According to r2SCAN, BaMgPF (#129) (remark: without LO-TO splitting) has a highest phonon wavenumber at q = 0 (without LO–TO splitting) of 375 1/cm.

According to HISS, Ti₂S (#194) has a calculated band gap E_g of 0.0 eV. As measured, Ti2S (Pnnm) has a band gap of 0 eV (metallic, no gap).

According to r2SCAN+D3(BJ)-ATM, KRbTl₂O₂ (#8) has a lowest zone-centre optic mode frequency (negative when imaginary) of 52.21 1/cm, an average ε_∞ of 4.597 and a long-wavelength refractive index n_∞ averaged over polarisation directions of 2.144.

According to PBEsol, KAg₃ZrSe₄ (#215) (+1.6% uniaxial strain along [110]) has a mean atomic volume of 29 Å³ per atom.

According to rev-vdW-DF2+SOC, PtMn (P4/mmm) (+1.6% uniaxial strain along [001]) has a calculated band gap E_g of 0.0 eV. Measurements on unstrained PtMn (P4/mmm) find a band gap of 0 eV (metallic, no gap).

According to PET-OMat-S (machine-learned potential), B₂AsSb (#115) (+4.5% shear strain between [100] and [001]) has an E(ε) − E(0) of 11.25 meV atom⁻¹ and a tangential stress of 4.861 GPa.

According to r2SCAN, NbB₂ (#59) has a density of 5.991 g/cm³, an average distance from each atom to its closest neighbor of 1.997 Å, an a-axis length of 2.999 Å, a unit-cell edge length b of 4.845 Å, a c of 4.370 Å and a Nb-site bond length averaged over the 8 nearest neighbours of 2.401 Å. When NbB2 (hexagonal, P6/mmm) is measured, the density is 6.97 g/cm³.

According to evGW0@r2SCAN, Sn2TiO4 (P-3m1) has a calculated band gap E_g of 2.8 eV. Experimentally, Sn2TiO4 (P42/mbc) has a band gap of 1.5 eV (powder, surface photovoltage spectroscopy).

At the r2SCAN+SOC level, Ga₅AlPN₅ (#156) shows a mean atomic volume of 12 Å³ per atom.

At the LDA level, CuAu-type InGaP₂ (-0.5% uniaxial strain along [001]) shows a calculated band gap E_g of 0.7 eV. Experimentally, InGaP2 (phase not stated) has a band gap of 1.83 eV (p-type layer in tandem cell).

At the HISS level, TiAgF₆ (#2) shows a mean atomic volume of 16 Å³ per atom. As measured, it has a volume of 14.10 Å³/atom (diffraction).

According to r2SCAN, Ca₂HfOS₃ (#71) (remark: without LO-TO splitting) has a highest phonon wavenumber at q = 0 (without LO–TO splitting) of 526 1/cm.